Simulation summary

Calculations on face-centered cubic platinum with EAM (force field) yield an average volume per atom of 15.1 Å^3/atom. Measurements on it find a volume of 15.09 Å³/atom (diffraction).